DFT results

hafnium germanide (HfGe), (001) slab, ca. 10 Å thick, outermost germanium exchanged for nickel
functional: r2SCAN
density of states N(E) averaged over approximately E_F ± 0.2 eV: 0.691 states/eV per atom

Pd-Au-Bi compound PdAuBi6 (R-3)
functional: r2SCAN
a: 7.043 Å
length of lattice vector c: 15.82 Å
mass per unit volume: 11.42 g/cm^3
avg. NN distance r_NN: 2.807 Å
shortest interatomic distance: 2.793 Å

magnesium yttrium sulfide (MgY2S3) (I4/mmm), (100) face, 7.6 Å thick film
functional: r2SCAN
avg. NN distance r_NN: 2.615 Å
film thickness t from the outermost nuclear positions: 5.939 Å
shortest interatomic distance: 2.491 Å

calcium chromium oxide (Ca2Cr3O8) (C2/m), (110) face, 5.1 Å thick film
functional: HSE06
remark: doubtful: the run may have ended in a false, metastable or unconverged electronic or spin state
density of states N(E) averaged over approximately E_F ± 0.2 eV: 0.250 states/eV per atom

V3CrPt4 (I4/mmm)
functional: r2SCAN
remark: doubtful
Poisson's ratio (Voigt–Reuss–Hill average): 0.253
polycrystalline P-wave velocity: 5.132 km/s
isotropic aggregate V_S: 2.950 km/s
Debye temperature from elastic wave velocities: 402.0 K

silver aluminum selenide (AgAlSe2) (R-3m)
functional: r2SCAN
volume per atom: 23.1 Å^3/atom
experiment: AgAlSe2 (I-42d): volume 23.83 Å³/atom (diffraction)

Sc-Hf-Ir-Co compound ScHfIrCo (F-43m)
functional: PBEsol
remark: doubtful: the run may have ended in a false, metastable or unconverged electronic or spin state
largest local spin magnetic moment μ_spin: 0.000 μ_B

brownmillerite Ba2In2O5, silicon incorporated on the indium sublattice (6-fold site), sublattice concentration 1/8
functional: HSE06
remark: doubtful: it includes the strain energy of another functional's geometry
substitution energy: -1.60 eV

hcp Sn (11-20) surface (P63/mmc), 11.8 Å thick film
functional: WC
calculated bandgap: 0.00 eV
experiment: bulk Sn (α, Fd-3m): band gap 0.0 eV (0 K)

scandium cadmium indium oxide (ScCd3InO6) (R3m), zinc incorporated on the cadmium sublattice (site 2 of 3), sublattice concentration 1/12
functional: HSE06
calculated largest energy gap near the Fermi level: 1.892 eV
calculated E_LUMO − E_HOMO: 1.892 eV

Ca-La-Cu-Ga compound Ca2LaCu4Ga2 (C2/m)
functional: r2SCAN+SOC
density of states N(E) averaged over approximately E_F ± 0.2 eV: 0.563 states/eV per atom

layered perovskite Sr2VO4, copper incorporated on the vanadium sublattice, sublattice concentration 1/5
functional: HSE06
density of states N(E) averaged over approximately E_F ± 0.4 eV: 0.000 states/eV per atom
net spin magnetisation per cell: 3 μ_B
largest local spin magnetic moment μ_spin: 0.806 μ_B